pyroxene-type BiGaO3 by r²SCAN+D3(BJ)-ATM (remark: without LO-TO splitting) -> highest zone-center phonon 743 cm⁻¹
ordered Mo0.25W0.75Se3 (space group #148) by GFN1-xTB (tight binding) -> shear modulus (Hill average) 57.98 GPa, Young's modulus (Hill average) 145.0 GPa, highest zone-centre vibration of the computed cell 271.7 cm⁻¹, energy of mixing from WSe3 and MoSe3 in the Im-3 structure -6.541 meV/atom, Poisson's ratio (Hill average) 0.250, longitudinal speed of sound in a polycrystal 4.667 km/s
Cu2Ni3Sn2 (space group R-3m) by HISS+SOC -> density of states within about 0.2 eV of the Fermi level 0.324 states/eV per atom
chalcopyrite CuInS2 (space group I-42d), -3% biaxial strain in the (100) plane, other dimensions held by PET-MAD-S 1.6 (machine-learned potential) (remark: without LO-TO splitting) -> highest zone-center phonon 347 cm⁻¹; vs expt.: unstrained CuInS2 (I-42d): highest zone-centre phonon = 328 cm⁻¹ (infrared spectroscopy)
AlBiCd2O6 (space group #146) by MACE-MPA-0 (machine-learned potential) -> volume 12.3 Å³ per atom
Ti3Pd5 (space group P4/mmm), -0.8% biaxial strain in the (110) plane by PET-MAD-S 1.6 (machine-learned potential) -> lowest optical phonon at the zone centre (negative if imaginary) 61.02 cm⁻¹
LaNi2Si (space group #166) by DFT-HSE06 -> mean Fermi velocity 5.851 10⁵ m/s
AuInSn2 (space group #119) by PET-OMat-S (machine-learned potential) -> volume 24.8 Å³ per atom
Au2Zn3 (space group P-3m1) by r²SCAN+SOC -> volume 17.1 Å³ per atom
BeMg3Se4 (space group #160) by DFT-r2SCAN -> hole mass (harmonic mean over directions) 0.550 m_e
TaCr2 (space group Fd-3m), +0.75% biaxial strain in the (111) plane by PET-OMat-S (machine-learned potential) -> volume 14.0 Å³ per atom; vs expt.: unstrained TaCr2 (P63/mmc): volume = 14.11 Å³/atom (diffraction)
Al2InN4Y (space group #82) by DFT-r2SCAN -> elastic constant C33 169.7 GPa, elastic constant C44 107.8 GPa, Poisson's ratio (Hill average) 0.327, longitudinal speed of sound in a polycrystal 7.062 km/s, transverse speed of sound in a polycrystal 3.580 km/s, elastic Debye temperature 505.1 K
NiTa (space group #123) by r²SCAN+rVV10 -> density of states within about 0.2 eV of the Fermi level 0.905 states/eV per atom, mean Fermi velocity 4.603 10⁵ m/s
GaLa3Tl2 (space group #164) by DFT-PBEsol -> elastic constant C33 101.7 GPa, elastic constant C44 17.43 GPa, Poisson's ratio (Hill average) 0.339, longitudinal speed of sound in a polycrystal 3.080 km/s, transverse speed of sound in a polycrystal 1.520 km/s, elastic Debye temperature 165.9 K
GaLaLi2O4 (space group #121) by DFT-r2SCAN -> volume 11.6 Å³ per atom
ordered CsSrP0.5As0.5 (space group #99) by DFT-r2SCAN -> lowest optical phonon at the zone centre (negative if imaginary) 31.71 cm⁻¹, mean lattice thermal conductivity at 300 K 1.030 W/(m K), lattice thermal conductivity across the c axis at 300 K 1.225 W/(m K), lattice thermal conductivity along the c axis at 300 K 0.641 W/(m K), mean lattice thermal conductivity at 300 K with a single isotope of each element 1.032 W/(m K)
CPSb2Ti4 (space group #164) by DFT-r2SCAN -> formation energy -0.84 eV per atom
C3GeSi4 (space group #25), at 6 GPa by DFT-HSE06 (remark: doubtful: the cell isn't fully relaxed) -> lowest optical phonon at the zone centre (negative if imaginary) 146.8 cm⁻¹
Ca6S2Se3 (space group #12) by DFT-HSE06 -> formation energy -2.01 eV per atom
CrN (space group I4/mmm) by DFT-HSE06 -> magnetic moment 0.00 μB per atom
ClF3H2Na2 (space group #6) by GW (G0W0@r²SCAN) -> computed band gap 9.01 eV
LiO2Y (space group #166) by EV93 -> electron effective mass 0.56 electron masses
Al2As2BP (space group #156), at 3 GPa by mBJ -> computed band gap 1.05 eV
AlBiCdS (space group #160) by MACE-MPA-0+D3(BJ) (machine-learned potential) -> lowest optical phonon at the zone centre (negative if imaginary) 45.07 cm⁻¹